First-principles data

We ran AM05 on half-Heusler MnNiSb (F-43m) and found that its spin magnetic moment μS on the manganese atom is 3.52 Bohr magnetons and its spin magnetic moment μS on the nickel atom is 0.32 Bohr magnetons. In experiments on it, the ordered moment is 3.79 μB (for Mn, at 15 K, by polarised neutron scattering) and the ordered moment is 0.19 μB (for Ni, 15 K, polarized neutron scattering).
When EuF₂ (europous fluoride) (Fm3̄m, No. 225) is calculated with DFT (PBE), the volume per atom is 16.9 Å3/atom. Experimentally, it has a volume of 16.23 Å³/atom (diffraction).